[hybrid DFT (HSE06)] Co3B (I-42m): density of states within about 0.4 eV of the Fermi energy = 0.167 states/eV per atom, spin polarization near EF = 11.10 %, maximum site-projected spin moment = 1.919 Bohr magnetons; vs measured: Co3B (Pnma): ordered moment 1.116 μB (for Co, saturation magnetization)
[PET-OMat-S (machine-learned potential)] RuTa7 (Im-3m): compression modulus = 202 GPa
[DFT-PBEsol] SrReTeO6 (P312): calculated energy gap = 0.00 eV
[PET-OMat-S (machine-learned potential)] Au5Cr (C2/m), under uniaxial strain of +2% in the [001] direction: V/N = 17.5 Å3/atom
[TM] Ti3VWN5 (R3m) (remark: doubtful: it includes the strain energy of another functional's geometry): E_form = -1.31 eV/atom
[PET-OMat-S (machine-learned potential)] Rh3Mn2Li (P4/mmm): softest optical mode frequency at q = 0 (negative if unstable) = 102.1 cm-1
[hybrid DFT (HSE06)] SnIn3Pd12 (P4/mmm): calculated energy gap = 0.00 eV
[DFT (r2SCAN)] In4CdPd (P4/mmm): V/N = 24.4 Å3/atom